Calculated properties

LDA predicts that the potassium praseodymium oxide KPrO₂ [R3̄m] has a calculated E_gap of 0.0 eV.
PET-OMAD-S (machine-learned potential) predicts that Sr4Zr3SnO12 [P4/mmm] (at 2 GPa) has an average volume per atom of 14 Å³ per atom.
As measured, MgSiO3 (Pbca) has a volume of 10.39 Å³/atom (diffraction). r²SCAN gives HP-clinoenstatite magnesium metasilicate an average volume per atom of 10 Å³ per atom.
r²SCAN+D3(BJ) gives C₁₀H₆Cl₂N₂S₂ [P1̄] (at 3 GPa) an electron band mass of 0.76 mₑ.
HSE06 gives the mercury beryllium sulfide Hg₃Be₂S₅ [R3m] (-3% uniaxial strain along [0001], other dimensions held) a calculated E_gap of 1.3 eV.
r²SCAN gives Ti2MnCdC [P4/mmm] (remark: doubtful: a missing or small moment may come from starting with too little spin, or none) a crystal density of 6.669 g/cm3, a mean distance to the closest neighbouring atom of 2.170 Å, a lattice parameter a of 4.291 Å, a lattice parameter c of 3.720 Å and an average distance from the Ti site to its 2 nearest neighbors of 2.146 Å.
r²SCAN gives the sodium lead lanthanum bromide NaPbLaBr₆ [P3] an average volume per atom of 29 Å³ per atom.
r²SCAN+D3(BJ) gives the titanium tin tantalum sulfide TiSnTaS₆ [P3m1] an average volume per atom of 20 Å³ per atom.